Benchmark for C6H8N2O2S (P21/c)

Volume: calculated: rVV10 9.516 Å³/atom | measured: 9.71 Å³/atom (150 K, diffraction); 9.85 Å³/atom (150 K, diffraction)